First-principles data

Li4ZrS4 [I-42m]
functional: HSE12s
volume: 22.0 Å³ per atom

MoSe2 [P6_3mc]
functional: LDA
volume: 19.1 Å³ per atom

Be4Ra2AsP3 [Amm2]
functional: PBEsol
volume: 18.7 Å³ per atom

ScSr2SbO6 [I4/m], +1.6% biaxial strain in the (110) plane
functional: MACE-MPA-0 (machine-learned potential)
volume: 13.7 Å³ per atom

GaLaOSe2 [Aem2]
functional: r2SCAN
volume: 21.7 Å³ per atom

Gd4O4SeS [C2/m]
functional: mBEEF
volume: 17.6 Å³ per atom

Cu2PdY3 [P4/mmm]
functional: r2SCAN+D3(BJ)+SOC
volume: 20.6 Å³ per atom

CsIF6 [R-3], -1% biaxial strain in the (10-10) plane
functional: PET-MAD-S 1.6 (machine-learned potential)
volume: 18.5 Å³ per atom

ZnHfN2 [R-3m]
functional: PBEsol
volume: 10.9 Å³ per atom

ordered CdSe0.25Te0.75 [Pm]
functional: PBEsol+D3
volume: 31.8 Å³ per atom

CSe2 [Cmce], at 4.5 GPa
functional: r2SCAN+D3(BJ)
volume: 22.0 Å³ per atom

fluorite-type Sn2Pt
functional: HSE06
volume: 22.5 Å³ per atom
measured: volume 22.25 Å³/atom (diffraction)

Pb2AuNi [P-3m1], -1.2% biaxial strain in the (10-10) plane
functional: HSE06
volume: 21.7 Å³ per atom

PtTa [P4/nmm]
functional: HSE06
volume: 16.6 Å³ per atom

orthorhombic WO3 [Pbcn], -0.5% uniaxial strain along [100]
functional: HSE06
remark: doubtful: the cells may differ in a second way, such as a distortion that only some of them made, so their differences needn't come from the stated change
volume: 13.9 Å³ per atom
measured: unstrained WO3 (P21/c): volume 13.24 Å³/atom (diffraction)

ordered Hg0.5Cd0.5Se [Pmc2_1]
functional: Stillinger-Weber (force field)
volume: 27.9 Å³ per atom

LuBrI2 [P2_1/m], +1.5% biaxial strain in the (010) plane
functional: rVV10
volume: 37.3 Å³ per atom

PtSO4 [I-4]
functional: r2SCAN
volume: 12.2 Å³ per atom

AlAgO2 [I-42d]
functional: HSE06
volume: 12.7 Å³ per atom
measured: AlAgO2 (P63/mmc): volume 11.09 Å³/atom (diffraction)

Ga3InP3Sb [P3m1]
functional: LDA
volume: 22.9 Å³ per atom

AlInPSb [Pmc2_1]
functional: PBEsol
volume: 26.8 Å³ per atom

M-type TaLuO4 [C2/c], -0.5% uniaxial strain along [001]
functional: PBEsol
volume: 11.7 Å³ per atom
measured: unstrained TaLuO4 (P2/c): volume 11.92 Å³/atom (diffraction)

Pb2GeSiO8 [C2/m]
functional: BEEF-vdW
volume: 11.7 Å³ per atom

β-TiAl2O5 [Cmcm], +1% uniaxial strain along [001]
functional: vdW-DF3-opt2
volume: 10.4 Å³ per atom

ZnYAsS [R-3m]
functional: r2SCAN+D3(BJ)
volume: 21.6 Å³ per atom

Cu2Ga2Al [P-3m1]
functional: LDA
volume: 14.2 Å³ per atom

Ag2PdTi3 [P4/mmm]
functional: PBEsol
volume: 15.9 Å³ per atom

InAgCd2S4 [Cm]
functional: PBEsol
volume: 24.4 Å³ per atom

Hf4GeC3 [Pm-3m]
functional: LDA
volume: 13.7 Å³ per atom

YNaO2 [P6_3/mmc]
functional: TM
volume: 13.9 Å³ per atom
measured: YNaO2 (C2/c): volume 13.62 Å³/atom (diffraction)

Ag2ScMg [Fm-3m]
functional: PBEsol
volume: 18.4 Å³ per atom

Mo5W2Nb [I4/mmm]
functional: r2SCAN
volume: 15.9 Å³ per atom